Computed values

Formula  Space group  Case  Method  Remark  Result  lab value
orthorhombic MnFe$_{3}$Al$_{2}$  No. 65  -  MACE-MPA-0 (machine-learned potential)  -  volume per atom 11.8 Å^3/atom  -
monoclinic ScCuSnS$_{3}$  No. 11  -  SevenNet-l3i5 (machine-learned potential)  without LO-TO splitting  ω$_{max}$(Γ) 285 cm⁻¹  -
cubic OsSi$_{2}$  No. 225  -  r2SCAN meta-GGA  -  lowest optical phonon frequency at Γ (imaginary shown as negative) 242.2 cm⁻¹  -
rhombohedral V$_{2}$MoN$_{3}$  No. 155  -  DFT (PBEsol)  -  elastic tensor component C$_{33}$ 898.4 GPa; elastic tensor component C$_{44}$ 242.3 GPa; Hill-averaged Poisson ratio 0.213; speed of sound (longitudinal, polycrystalline) 9.805 km/s; transverse sound velocity v$_{t}$ of the polycrystalline aggregate 5.923 km/s; elastic Debye temperature θ$_{D}$ 941.6 K  -
orthorhombic SiO$_{2}$  No. 72  -1.2% biaxial strain in the (010) plane  rigid-ion Morse (force field)  -  volume per atom 11.9 Å^3/atom  unstrained SiO2 (P3221): volume = 12.56 Å³/atom (diffraction)
monoclinic SrZrBi$_{2}$O$_{8}$  No. 12  -  HSE06 hybrid DFT  without LO-TO splitting  ω$_{max}$(Γ) 736 cm⁻¹  -
R-Nb2O5  C2/m  -3% uniaxial strain along [001]  r2SCAN meta-GGA  -  volume per atom 13.8 Å^3/atom  unstrained Nb2O5 (C2/m): volume = 14.64 Å³/atom (diffraction)
Mg2AuGaSe4  I-42m  at 6 GPa  DFT (PBEsol)  -  calculated minimum vertical band gap 1.149 eV  -
monoclinic ordered Zn$_{0.25}$Hg$_{0.75}$Te$_{0.25}$Se$_{0.75}$  No. 8  -  DFT (PBEsol)  -  formation energy -0.28 eV atom⁻¹  -
cubic MgZrRhAl  No. 216  -  DFT (PBEsol)  -  lowest optical phonon frequency at Γ (imaginary shown as negative) 161.0 cm⁻¹  -
trigonal PtPd$_{2}$  No. 164  +3% biaxial strain in the (0001) plane, other dimensions held  r2SCAN meta-GGA  -  D(E) averaged from about 0.2 eV below to about 0.2 eV above E$_{F}$ 1.991 states/eV per atom; average Fermi velocity 2.885 10⁵ m/s; energy difference ΔE with respect to the unstrained lattice 37.05 meV/atom; ⟨σ$_{∥}$⟩ (tension positive) 11.89 GPa  -
rhombohedral CsRbHCl  No. 160  -  AFQMC  -  cohesive energy E$_{c}$ 2.562 eV atom⁻¹  -
rhombohedral InScO$_{3}$  No. 155  -  DFT (PBEsol)  -  elastic tensor component C$_{13}$ 120.4 GPa; elastic tensor component C$_{33}$ 234.7 GPa; elastic tensor component C$_{44}$ 69.77 GPa; Hill-averaged Poisson ratio 0.326; speed of sound (longitudinal, polycrystalline) 6.903 km/s; transverse sound velocity v$_{t}$ of the polycrystalline aggregate 3.510 km/s  -
orthorhombic Zr$_{2}$AgAuZn$_{2}$  No. 38  -  HSE06 hybrid DFT  -  calculated energy band gap 0.00 eV  -
hexagonal ZrMoS$_{2}$Te$_{2}$  No. 187  -  LDA (VWN)  -  calculated energy band gap 0.00 eV  -
orthorhombic ordered KNa$_{0.5}$Li$_{0.5}$S$_{0.5}$Se$_{0.5}$  No. 25  -1% biaxial strain in the (100) plane  r2SCAN meta-GGA  -  lowest optical phonon frequency at Γ (imaginary shown as negative) 80.84 cm⁻¹; mean clamped-ion dielectric constant 3.464; orientationally averaged refractive index in the long-wavelength limit 1.861  -